formula; space group; system; method; remark; result; experimental value
InAl3As3Sb; Cm; (010) surface, 6.3 Å film; HISS; doubtful: it includes the strain energy of another functional's geometry; surface energy 0.78 J/m^2; -
Hf4AuGeN2; P-6m2, No. 187; (11-20)-oriented surface, 4.8 Å slab; r2SCAN; -; DOS within ~0.2 eV of EF 0.606 states/eV per atom; -
SrRh2Ga2; P4/nmm, No. 129; (1 0 0)-oriented surface, 6.5 Å slab; PBEsol; -; work function φ 3.82 eV; -
Ga7AlP8; Pm; neutral P vacancy (site 4 of 6), 32-atom cell; r2SCAN; -; "theoretical largest energy gap near the Fermi level 0.892 eV; theoretical HOMO-LUMO energy gap ΔEHL 0.248 eV"; -
monoclinic Cu2SiS3; Cc; -; revPBE0; -; "theoretical largest energy gap near the Fermi level 3.173 eV; theoretical HOMO-LUMO energy gap ΔEHL 3.173 eV"; band gap 2.56 eV (powder)
TiRuPtSn; Imm2; -; r2SCAN; -; V/N 15.9 A^3/atom; -
LaIrAl; Pnma, No. 62; -; r2SCAN; -; "a-axis lattice constant 7.186 Å; lattice parameter b 4.271 Å; length of lattice vector c 8.222 Å; ρ_calc 9.427 g/cm^3; average nearest-neighbor distance 2.723 Å; shortest interatomic distance 2.594 Å"; -
RbBa2TaO5; Immm; (100) surface, 8.1 Å film; LDA; -; theoretical VBM–CBM gap 2.74 eV; -
L12 FePt3; Pm-3m, No. 221; Sc_Pt defect, doped with 8.33% scandium; PBEsol; not the ground state; "DOS within ~0.4 eV of EF 0.947 states/eV per atom; DOS spin polarization near EF -47.49 %; net spin magnetization integrated over the cell 15.69 μ_B; largest single-site spin moment (m_max) 3.147 μ_B"; -
Ca6Au5Cu; Cmmm, No. 65; neutral Ca_Au defect (site 1 of 3), 36 atoms per supercell; PBEsol; -; DOS within ~0.4 eV of EF 0.626 states/eV per atom; -
Mg3Y3CuZnGa; P3; neutral C interstitial, 27-atom cell, from the pure elements; PET-OMat-S (machine-learned potential); -; energy of formation 0.40 eV; -
Hf2ZrTiN2; Amm2, No. 38; (0 1 0)-oriented surface, 15.0 Å slab; r2SCAN; -; DOS within ~0.2 eV of EF 0.660 states/eV per atom; -
CuAlTe2; P3m1, No. 156; -; r2SCAN; -; K0 52 GPa; -
Ti5Nb3C4; Cm, No. 8; neutral V_C defect (site 3 of 3), 24 atoms per supercell; r2SCAN; -; DOS within ~0.4 eV of EF 0.660 states/eV per atom; -
Rb2MgCdF6; Fm-3m, No. 225; -; PBEsol; -; formation enthalpy -2.86 eV per atom; -
LaAu2ZnAl; F222, No. 22; -; r2SCAN; doubtful: two programs disagree under PBEsol; "lattice parameter b 6.111 Å; length of lattice vector c 11.29 Å"; -
Mg2Ag2In; P4/mbm; (100) surface, 3.8 Å film; PBEsol; doubtful; DOS within ~0.2 eV of EF 0.479 states/eV per atom; -
Ti2Ni3Si4; P-3m1, No. 164; (11-20)-oriented surface, 3.8 Å slab; r2SCAN; -; work function φ 4.40 eV; -
YSeF; P6_3/mmc, No. 194; (11-20)-oriented surface, 3.9 Å slab; rev-vdW-DF2; doubtful: it includes the strain energy of another functional's geometry; surface energy 0.53 J/m^2; -
Ti3Ga; Pm-3m, No. 221; (1 1 1)-oriented surface, 13.7 Å slab; WC; doubtful: it includes the strain energy of another functional's geometry; surface energy 2.13 J/m^2; -
Ti2RuNiGe2; Pmn2_1, No. 31; (1 1 0)-oriented surface, 9.7 Å slab; PBEsol; -; DOS within ~0.2 eV of EF 0.734 states/eV per atom; -
Ba4AgAuO4F2; C2/m, No. 12; -; N12-SX; doubtful: it includes the strain energy of another functional's geometry; alloy formation enthalpy from the R-3m parent compounds Ba2AuO2F and Ba2AgO2F -0.301 meV atom⁻¹; -
Ruddlesden-Popper Ba2SnO4; I4/mmm; rhenium-on-tin substitution, sublattice concentration 1/5; HSE06; -; "theoretical HOMO-LUMO energy gap ΔEHL 2.496 eV; net spin magnetization integrated over the cell 3 μ_B"; -
Sc2MnNiO6; P2_1/c, No. 14; neutral V_O defect (site 2 of 3), 40 atoms per supercell; r2SCAN; not the ground state; "net spin magnetization integrated over the cell 20 μ_B; largest single-site spin moment (m_max) 3.202 μ_B"; -